{"formula": "zinc-blende CuCl", "sg": "F-43m", "case": "+1.5% biaxial strain in the (110) plane", "xc": "PBE+D3(BJ)", "ΔE vs. the undeformed cell [meV per atom]": 1.128, "average of the two in-plane principal stresses (tension taken as positive) [GPa]": 0.719}
{"formula": "SnNa4S4", "sg": "P-42_1c, no. 114", "xc": "LDA", "volume per atom [Å³/atom]": 22.3}
{"formula": "GaB2PAs2", "sg": "P3m1, no. 156", "xc": "GGA-PBEsol", "density ρ [g cm⁻³]": 4.833, "avg. NN distance rNN [Å]": 2.118, "lattice parameter a [Å]": 3.495, "cell length c [Å]": 8.839, "mean bond length between the B site and its 4 nearest neighbours [Å]": 2.102}
{"formula": "Cr5TaN6", "sg": "P-6m2, no. 187", "case": "under an applied pressure of 3 GPa", "xc": "GGA-PBE", "lattice parameter a [Å]": 2.737, "cell length c [Å]": 15.82, "density ρ [g cm⁻³]": 8.497, "avg. NN distance rNN [Å]": 2.044, "smallest first-neighbour distance of chromium [Å]": 2.030, "maximum distance from Cr to its first-shell neighbors [Å]": 2.040}
{"formula": "wurtzite GaP", "sg": "P6_3mc, no. 186", "xc": "GGA-PBEsol", "volume per atom [Å³/atom]": 20.1, "observed": "GaP (F-43m): volume = 20.24 Å³/atom (diffraction)"}
{"formula": "Ru3VZr2Si3", "sg": "Amm2, no. 38", "xc": "GGA-PBEsol", "E_form [eV/atom]": -0.81}
{"formula": "wurtzite AlP", "sg": "P6_3mc, no. 186", "xc": "GW (G₀W₀@LDA)", "theoretical smallest valence-to-conduction band gap at the same k-point [eV]": 3.234, "observed": "AlP (zincblende, F-43m): smallest direct gap = 3.62 eV (300 K, excitonic gap, photoluminescence)"}
{"formula": "V3Ti3GeSi2", "sg": "P-62m, no. 189", "xc": "PET-OMat-S (machine-learned potential)", "wavenumber of the lowest-lying optical phonon at the Brillouin zone centre (negative if imaginary) [cm^-1]": 142.4}
{"formula": "VSiC2", "sg": "P3m1, no. 156", "xc": "MACE-MPA-0 (machine-learned potential)", "Voigt–Reuss–Hill shear modulus [GPa]": 72.14, "Young's modulus E in the Hill approximation [GPa]": 188.1, "single-crystal elastic constant C11 [GPa]": 323.7, "single-crystal elastic constant C12 [GPa]": 136.9, "single-crystal elastic constant C13 [GPa]": 108.2, "single-crystal elastic constant C33 [GPa]": 170.8}
{"formula": "Al5V", "sg": "R-3c, no. 167", "case": "+2% (0001) biaxial strain", "xc": "PET-MAD-S 1.6 (machine-learned potential)", "ΔE vs. the undeformed cell [meV per atom]": 6.762, "average of the two in-plane principal stresses (tension taken as positive) [GPa]": 3.468}
{"formula": "Pb3HfTi2O9", "sg": "Pmm2", "xc": "r²SCAN", "E_form [eV/atom]": -2.67}
{"formula": "beta-Li3PO4", "case": "(100) in-plane biaxial strain of +1.5%, no out-of-plane cell relaxation", "xc": "GGA-PBE", "static relative permittivity": 6.0}